DFT results

Calculations on SrPb4S5 (Immm) with MACE-MPA-0 (machine-learned potential) yield a volume of 27 Å³ per atom.
With r2SCANh, we obtain for NbIrSn (F-43m) a volume of 20 Å³ per atom.
Calculations on Ta2ZrTiSi2 (C2/m) with vdW-DF2 yield a volume of 18 Å³ per atom.
Calculations on Ta2V2Si4SbP3 (I4mm) with r²SCAN yield a volume of 15 Å³ per atom.
Calculations on SrCaAlGa (F-43m) with GGA-PBEsol yield a volume of 26 Å³ per atom.
With MACE-MPA-0 (machine-learned potential), we obtain for FeCu2Pt (P4/mmm) a volume of 13 Å³ per atom.
Calculations on InAlSi2 (P4/mmm) with PET-MAD-S 1.6 (machine-learned potential) yield a volume of 18 Å³ per atom.
Calculations on In4PAsSb2 (R3m) with r²SCAN yield a volume of 31 Å³ per atom.
Calculations on CuC2N3 (Cmcm) (+1% biaxial strain in the (010) plane) with r2SCAN+D3(BJ) yield a volume of 13 Å³ per atom.
With GGA-PBEsol, we obtain for Ba2RuRhGe2 (P-4m2) (-0.5% uniaxial strain along [100]) a volume of 26 Å³ per atom.
With OFR2, we obtain for NbRhNi (I4mm) a volume of 14 Å³ per atom.
Calculations on Sr2HfAlO6 (Fm-3m) with OFR2 yield a volume of 12 Å³ per atom.
With GGA-PBEsol, we obtain for MgLaNi2Zn2 (P-3m1) a volume of 17 Å³ per atom.
Calculations on BaPdSb (P-6m2) with r²SCAN yield a volume of 30 Å³ per atom.
With r²SCAN, we obtain for TaNbNi (Fmmm) a volume of 16 Å³ per atom.
Calculations on LiCu2BiS4 (I-42m) (-0.75% biaxial strain in the (001) plane) with PET-MAD-S 1.6 (machine-learned potential) yield a volume of 21 Å³ per atom.
Calculations on ZrAg5 (Cmmm) with HSE yield a volume of 19 Å³ per atom.
With r²SCAN, we obtain for RbKGaF5 (Pmmm) a volume of 18 Å³ per atom.
Calculations on Ga3As2Sb (P3m1) with SCAN+rVV10 yield a volume of 25 Å³ per atom.
In the lab, unstrained AuSn2 (Pbca) shows a volume of 23.88 Å³/atom (diffraction). Calculations on AuSn2 (Pnnm) (+1.5% biaxial strain in the (010) plane) with r²SCAN yield a volume of 26 Å³ per atom.
With HSE06+D3(BJ), we obtain for InGaTe2 (P3m1) (-1.2% biaxial strain in the (0001) plane) a volume of 31 Å³ per atom.
With LDA, we obtain for LiMoOsAl (F-43m) (-2.4% biaxial strain in the (001) plane) a volume of 13 Å³ per atom.
Calculations on BaSrTiSe4 (P21/m) with HSE yield a volume of 31 Å³ per atom.
With GGA-PBEsol, we obtain for Ba2PtSe (P4/mmm) a volume of 33 Å³ per atom.
Calculations on Ge3Si5 (P-4m2) (+3.6% biaxial strain in the (110) plane) with GFN1-xTB (tight binding) yield a volume of 24 Å³ per atom.
With r²SCAN, we obtain for CaCd2In (Fm-3m) a volume of 24 Å³ per atom.
With r²SCAN, we obtain for ScAlN2 (P3m1) (-1% biaxial strain in the (11-20) plane) a volume of 12 Å³ per atom.
With r2SCAN+D3(BJ), we obtain for Na2SiTeO6 (R3) a volume of 11 Å³ per atom.
With HSE, we obtain for Ga4BAs3Sb2 (Cm) a volume of 23 Å³ per atom.
With SevenNet-0 (machine-learned potential), we obtain for Hf2CuNi (Amm2) a volume of 17 Å³ per atom.
Calculations on magnesium selenate (I-4) (-0.75% biaxial strain in the (001) plane) with GGA-PBEsol yield a volume of 19 Å³ per atom.
Calculations on cadmium diarsenide (I4122) (-1.5% biaxial strain in the (110) plane) with r²SCAN yield a volume of 25 Å³ per atom.